First-principles data

Within PBE+D3(BJ), a two-dimensional crystal of InGaSeTe (space group P3m1) (2 layers thick) (remark: doubtful) is found to have an ionization energy of 4.67 eV. The (10-10) surface of tin silicide (SnSi$_3$) (space group P-3m1) (H-terminated 14.0 Å slab) was studied in DFT-LDA, where its ionization energy equals 4.26 eV. A sheet of WO2 was studied in HSE06 hybrid DFT, where its ionization energy equals 7.00 eV. Within PBE0@PBE, a two-dimensional crystal of zirconium tin platinum sulfide (Zr$_2$SnPtS$_8$) (space group C2/m) (2 layers thick) is found to have an ionization energy of 7.39 eV. The (11-20) surface of indium aluminum nitride (InAl$_3$N$_4$) (space group P3m1) (8.0 Å slab) was studied in DFT (PBE), where its ionization energy equals 5.31 eV. Within DFT (PBE), a (110)-oriented zinc blende GaP surface (space group F-43m) (9.6 Å slab) is found to have an ionization energy of 5.30 eV. Measurements on it find an ionisation energy of 6.01 eV ((110) face). A (110)-oriented slab of gallium arsenide (GaAs) (slab thickness of about 8 Å) was studied in DFT (PBEsol), where its ionization energy equals 5.00 eV. The (001) surface of hafnium zirconium oxide (HfZr$_3$O$_8$) (space group Immm) (10.4 Å slab) was studied in HSE06 hybrid DFT, where its ionization energy equals 7.97 eV. The (100) surface of lead tin selenide (Pb$_4$SnSe$_5$) (space group I4/mmm) (8.6 Å slab) was studied in HSE06 hybrid DFT, where its ionization energy equals 4.74 eV. Within HSEsol, a (11-20)-oriented BAlAsSb surface (space group R3m) (7.7 Å slab) is found to have an ionization energy of 5.42 eV. a (11-20)-oriented CuPt-ordered In$_2$SbAs surface (space group R3m) (6.8 Å slab) was studied in DFT (PBE), where its ionization energy equals 4.75 eV. The (100) surface of SnGeO4 (space group P-421m) (4.6 Å film) was studied in DFT (PBEsol), where its ionization energy equals 8.17 eV.